Calculations on AlCrO3 (space group R-3) with r2SCAN yield an atomic volume of 9.1 Å^3/atom. With r2SCAN, we obtain for BaCaFeN2 (space group C2/m) an atomic volume of 19.7 Å^3/atom. With r2SCAN+rVV10, we obtain for Bi2Sc5 (space group No. 63) an atomic volume of 24.4 Å^3/atom. With r2SCAN, we obtain for IrRhGd2 (space group No. 225) an atomic volume of 20.5 Å^3/atom. Calculations on SbAsS3 (space group No. 62) with HSE06+D3 yield an atomic volume of 21.6 Å^3/atom. With r2SCAN, we obtain for thiospinel Ni2CoS4 (space group Fd-3m) an atomic volume of 15.3 Å^3/atom. Calculations on α-Hg2MoO4 (space group C2/c) with r2SCAN+D4 yield an atomic volume of 16.2 Å^3/atom. With optB86b-vdW, we obtain for ilmenite-type sodium niobate (space group No. 148) an atomic volume of 12.9 Å^3/atom. Experimentally, it has a volume of 12.83 Å³/atom (diffraction). With r2SCAN, we obtain for Co12DyB6 (space group No. 166) an atomic volume of 9.7 Å^3/atom. Calculations on magnesium bismuthate (Bi2MgO6) (space group No. 162) with HSE06 yield an atomic volume of 12.8 Å^3/atom. Calculations on Bi3YS6 (space group No. 11) with r2SCAN+rVV10 yield an atomic volume of 25.1 Å^3/atom. With r2SCAN, we obtain for MoScSi (space group No. 62) an atomic volume of 16.9 Å^3/atom. With PBEsol, we obtain for GaCo3Fe2 (space group No. 164) an atomic volume of 11.1 Å^3/atom. Calculations on Cu2NiSiO5 (space group C2/m) with r2SCAN+U yield an atomic volume of 11.3 Å^3/atom. Calculations on InSbSe2 (space group No. 166) with r2SCAN+rVV10 yield an atomic volume of 26.6 Å^3/atom. With r2SCANh, we obtain for GaInZnSe4 (space group No. 82) an atomic volume of 26.0 Å^3/atom. With r2SCAN+rVV10, we obtain for In3ScO6 (space group No. 146) an atomic volume of 12.4 Å^3/atom. With r2SCAN, we obtain for RhNi4 (space group No. 87) an atomic volume of 11.3 Å^3/atom. With r2SCAN, we obtain for L21 AlTiCo2 an atomic volume of 12.3 Å^3/atom. With r2SCANh, we obtain for Ba2Mo3O10 (space group C2/m) an atomic volume of 13.4 Å^3/atom. Calculations on Al3Ru (space group No. 136) with r2SCAN yield an atomic volume of 17.3 Å^3/atom. With r2SCANh, we obtain for GaZnLuO4 (space group No. 10) an atomic volume of 11.9 Å^3/atom. Calculations on Zn4MgSe5 (space group No. 36) with r2SCAN yield an atomic volume of 23.4 Å^3/atom. Calculations on arsenopyrite-type FeAsTe with r2SCAN+rVV10 yield an atomic volume of 17.7 Å^3/atom.